| crystal | space group | system | theory | remark | result | experiment |
|---|---|---|---|---|---|---|
| CdGe2SiTe5 | P3m1 | -2.4% (0001) biaxial strain | LDA | doubtful | E_strained − E_unstrained 2.785 meV per atom | - |
| rock salt BiSc | - | - | r²SCAN+rVV10 | - | V/N 27.0 Å³ per atom | - |
| BCNbV | R3m | lattice fixed to that of VNbCN | BLYP | - | ⟨vF⟩ 3.787 10⁵ m/s | - |
| fluorite-type H2Sc | - | - | PET-OMAD-S (machine-learned potential) | - | frequency of the lowest Γ-point optical mode (negative values denote imaginary frequencies) 1043 cm⁻¹ | - |
| TiPtSi2 (titanium platinum silicide) | Pmn21 | - | MACE-MPA-0 (machine-learned potential) | without LO-TO splitting | highest-frequency Γ mode without LO–TO splitting 311 cm⁻¹ | - |
| intermetallic AuIn2 | R3m | uniaxial strain ε = -1.5% along [0001] | PBE | - | average transverse strain 0.939 % | - |
| Ge2Sc2Te5 | P-3m1 | - | B3LYP | - | computed energy gap 1.54 eV | - |
| HfGeSi2O8 | C2/m | - | PET-MAD-S 1.6 (machine-learned potential) | - | frequency of the lowest Γ-point optical mode (negative values denote imaginary frequencies) 103.3 cm⁻¹ | - |
| As2OSi2 | Cmc21 | - | SevenNet-l3i5 (machine-learned potential) | - | formation energy per atom -0.64 eV per atom | - |
| rock salt CTi | - | - | PBEsol | - | V/N 9.9 Å³ per atom | volume = 10.13 Å³/atom (diffraction) |
| beta-quartz O2Si | - | uniaxial strain ε = +2% along [11-20] | PBE0@PBE | - | computed energy gap 8.10 eV | unstrained O2Si (phase not stated): band gap = 9.0 eV (indirect) |
| Tl2LiInCl6 (thallium lithium indium chloride) | P-3m1 | at 6 gigapascals | rSCAN | - | computed energy gap 3.47 eV | - |
| CHf2N2V | Immm | +1.2% (001) biaxial strain | PBE | doubtful | V/N 11.3 Å³ per atom | - |
| AlNdO3 perovskite | R-3c | - | PET-OMat-S (machine-learned potential) | - | compression modulus 186 GPa | - |
| Al2AsGaP2 | Imm2 | - | PBE | - | computed minimum vertical band gap 1.590 eV | - |
| IrCoNiSi6 (iridium cobalt nickel silicide) | I4mm | - | MACE-MPA-0 (machine-learned potential) | - | V/N 14.0 Å³ per atom | - |
| Sn2SSe | R-3m | -2% biaxial strain in the (10-10) plane | LDA | - | E_strained − E_unstrained 5.418 meV per atom; direction-averaged in-plane stress σip (positive for tension) -1.794 GPa | - |
| GeO8SiSn2 | Pmmm | -1% (100) biaxial strain | r2SCAN | - | reciprocal of the direction-averaged inverse hole effective mass 1.580 mₑ; E_strained − E_unstrained 2.737 meV per atom; direction-averaged in-plane stress σip (positive for tension) -3.882 GPa | - |
| GeN2Zn | Pna21 | lattice fixed to that of ZnSiN2 | PBE | - | mean nearest-neighbor separation 1.860 angstrom; average distance from the Ge site to its 4 nearest neighbors 1.828 angstrom | - |
| Cs2HgCl4 | P21 | - | GLLB-SC | - | computed minimum vertical band gap 5.282 eV | - |
| Sr2ScTaO6 (strontium scandium tantalum oxide) | Amm2 | [001], [100] shear strain component = +1.8% | PBEsol | doubtful | reciprocal of the direction-averaged inverse hole effective mass 1.512 mₑ | - |
| CaCo2O4 (calcium cobalt oxide) | Pnma | - | PBE+U | - | formation energy per atom -1.91 eV per atom | - |
| Sn3Ge13 | P3m1 | - | GFN1-xTB (tight binding) | without LO-TO splitting | highest-frequency Γ mode without LO–TO splitting 248 cm⁻¹ | - |
| Ti2S3Se | - | sheet | HSE06 | - | computed energy gap 1.15 eV | - |
| intermetallic Ta3W2Pt5 | P4/mmm | -0.75% (001) biaxial strain | PBEsol | - | density of states within about 0.2 eV of the Fermi energy 0.689 states/eV per atom; E_strained − E_unstrained 3.025 meV per atom; direction-averaged in-plane stress σip (positive for tension) -3.739 GPa | - |
| ordered ZrS1.25Se0.75 | - | 2D sheet, in-plane strain: +0.8%, biaxial | PBEsol | doubtful | electron band mass 0.43 mₑ | - |
| Pb3MgSnS5 | I4mm | +3% biaxial strain in the (100) plane | PBEsol | doubtful: the gap is so narrow that the bands may be inverted | reciprocal of the direction-averaged inverse hole effective mass 0.273 mₑ | - |
| CdSnS2 (cadmium tin sulfide) | P-6m2 | - | LDA | - | formation energy per atom -0.28 eV per atom | - |
| ordered Hg0.5Zn0.5Se | P3m1 | +2% (0001) biaxial strain | PET-MAD-S 1.6 (machine-learned potential) | - | V/N 26.8 Å³ per atom | - |
| Li13Ge5 (lithium germanide) | P-3m1 | - | PET-OMAD-S (machine-learned potential) | - | compression modulus 34 GPa | - |
| CdGeN2 | R3m | at 12 gigapascals | PBE+D3(BJ) | doubtful | density of states within about 0.2 eV of the Fermi energy 0.088 states/eV per atom | - |
| CrNbO4 (chromium niobium oxide) | I-4m2 | - | HSEsol | - | maximum local spin moment 2.885 Bohr magnetons | - |